With r2SCAN, we obtain for Al₃Mn (space group P3̄m1) a bulk modulus of 100 GPa.
Calculations on AlMg₂CuSe₄ (space group I4̄2m) with r²SCAN+rVV10 yield a bulk modulus of 60 GPa.
Calculations on Al₃Zr₃C (space group Fd3̄m) with r2SCAN yield a bulk modulus of 135 GPa.
With r²SCAN+rVV10, we obtain for Bi₂Ca (space group C2/m) a bulk modulus of 33 GPa.
With r2SCAN, we obtain for Sc6Te5S (space group C2/m) a bulk modulus of 65 GPa.
Calculations on BiSn₂Ba (space group P4/mmm) with r²SCAN+rVV10 yield a bulk modulus of 43 GPa.
With r2SCAN, we obtain for Ga₂ZnNi₅ (space group Cmmm) a bulk modulus of 188 GPa.
With r2SCAN, we obtain for Ba3Sc2O5Te (space group P4/mmm) a bulk modulus of 81 GPa.
With r2SCAN, we obtain for AgLaAs₂ (space group Pbcm) a bulk modulus of 73 GPa.
Calculations on Ni₇Ge (space group Cmmm) with r2SCAN yield a bulk modulus of 211 GPa.
Calculations on InPd₂ (space group Pnma) with PBEsol yield a bulk modulus of 158 GPa.
Calculations on MgCo6P4 (space group P-6m2) with r2SCAN yield a bulk modulus of 212 GPa.
With r2SCAN, we obtain for Zn₃Pd₂Ca₃ (space group Cmcm) a bulk modulus of 55 GPa.
Calculations on Ga₅IrU (space group P4/mmm) with PBEsol yield a bulk modulus of 124 GPa.
In experiments on MgScAlO4 (rhombohedral YbFe2O4-type layered, R-3m), the bulk modulus is 143 GPa (300 K, high-pressure synchrotron powder XRD). Calculations on MgScAlO4 (space group P21/m) with r2SCAN yield a bulk modulus of 163 GPa.
With r2SCAN, we obtain for Ti₇SiO₁₆ (space group Pc) a bulk modulus of 232 GPa.
With r2SCAN, we obtain for MoHf₅Ba₂₄O₃₆ (space group P3̄) a bulk modulus of 84 GPa.
Calculations on Cu₉SrSi₂ (space group I4₁/amd) with r2SCAN yield a bulk modulus of 119 GPa.
With r2SCAN, we obtain for Ti₆C₅ (space group C2/m) a bulk modulus of 215 GPa.
With r²SCAN+U, we obtain for Mo₃Zn₂O₈ (space group P6₃mc) a bulk modulus of 191 GPa.
Calculations on Ti₅S₈ (space group C2/m) with r2SCAN yield a bulk modulus of 73 GPa.
With r²SCAN+rVV10, we obtain for MoSBr (space group F4̄3m) a bulk modulus of 64 GPa.
With r2SCAN, we obtain for Ir₃NiSb₈ (space group P2/m) a bulk modulus of 118 GPa.
Calculations on Co₇CuSr₁₆Te₈O₄₈ (space group P1̄) with r²SCAN+U yield a bulk modulus of 138 GPa.